Simulation summary

Crystal  Space group  Case  Functional  Remark  Highest-frequency Γ mode without LO–TO splitting [cm-1]  measured
Cs3RbClI3  R-3m  -  MACE-MPA-0 (machine-learned potential)  without LO-TO splitting  81  -
wurtzite InN  P6₃mc, No. 186  -  DFT-PBEsol  without LO-TO splitting  561  InN (F-43m): highest zone-centre phonon = 457 cm⁻¹ (film, Raman scattering)
KLaHf2O6  Amm2  -  SevenNet-0+D3(BJ) (machine-learned potential)  without LO-TO splitting  766  -
LuF₃ (lutetium fluoride)  P3̄m1, No. 164  -  SevenNet-0 (machine-learned potential)  without LO-TO splitting  446  LuF3 (Pnma): highest zone-centre phonon = 528 cm⁻¹ (295 K, polarized Raman)
B₅As₂Sb₃  R3m, No. 160  -  PET-OMat-S (machine-learned potential)  without LO-TO splitting  669  -
ZrNbN₂ (zirconium niobium nitride)  P6̄m2, No. 187  -1% biaxial strain in the (0001) plane  DFT-PBEsol  without LO-TO splitting  657  -
2H-CuScO₂  P6₃/mmc, No. 194  -  DFT-PBE  without LO-TO splitting  711  -
CuPt-ordered InGaP2  R3m  +1% biaxial strain in the (0001) plane  PET-OMAD-S (machine-learned potential)  without LO-TO splitting  341  unstrained InGaP2 (alloy, F-43m): highest zone-centre phonon = 372 cm⁻¹ (infrared transmission)
Hg₂Zn₂STe₃  Pm, No. 6  -  Stillinger-Weber (force field)  without LO-TO splitting  393  -
MgCd2HgTe4  Amm2  -  PET-MAD-S 1.6 (machine-learned potential)  without LO-TO splitting  251  -
KInSn intermetallic  F4̄3m, No. 216  -  DFT-PBE  without LO-TO splitting  156  -
NaAuTe (sodium gold telluride)  P6₃/mmc, No. 194  -  PET-OMat-S (machine-learned potential)  without LO-TO splitting  134  -
OsGe (osmium germanide)  P2₁3, No. 198  +1.6% biaxial strain in the (111) plane  DFT-PBEsol  without LO-TO splitting  312  -
NbAsF  Cmmm  -  PET-MAD-S 1.6 (machine-learned potential)  without LO-TO splitting  466  -
In3GaAs4  R3m  +0.8% biaxial strain in the (0001) plane  DFT-PBEsol  without LO-TO splitting  244  -
alpha-quartz SiO2  P3121  at 10 GPa  DFT-PBE  without LO-TO splitting  1117  SiO2 (P3221) at ambient pressure: highest zone-centre phonon = 1157 cm⁻¹ (1.5 K, infrared reflectivity fit)
cubic LaAlO₃  Pm3̄m, No. 221  -4.5% uniaxial strain along [111]  DFT (LDA)  without LO-TO splitting  748  -
PbZnSSe  P3m1, No. 156  -  DFT-PBE  without LO-TO splitting  312  -
wurtzite InAs  P6₃mc, No. 186  +0.5% biaxial strain in the (11-20) plane  PET-OMat-S (machine-learned potential)  without LO-TO splitting  198  InAs (P63mc): highest zone-centre phonon = 217.2 cm⁻¹ (nanostructure, 78 K, Raman scattering)
senarmontite (Sb₂O₃)  -  -  CHGNet 0.3.0+D3(BJ) (machine-learned potential)  without LO-TO splitting  661  Sb2O3 (Pccn): highest zone-centre phonon = 683.3 cm⁻¹ (powder, Raman)
rock-salt LaP  Fm-3m  +2.4% biaxial strain in the (001) plane, other dimensions held  PET-OMat-S (machine-learned potential)  without LO-TO splitting  157  -
GaAlNP  P3m1, No. 156  -  MACE-MPA-0 (machine-learned potential)  without LO-TO splitting  516  -
wurtzite InSb  P63mc  -0.5% biaxial strain in the (0001) plane  DFT (LDA)  without LO-TO splitting  187  unstrained InSb (zinc blende, F-43m): highest zone-centre phonon = 180 cm⁻¹ (Raman spectroscopy)
MoSi2-type Au₂Al  I4/mmm, No. 139  -3% uniaxial strain along [001]  DFT-PBEsol  without LO-TO splitting  201  -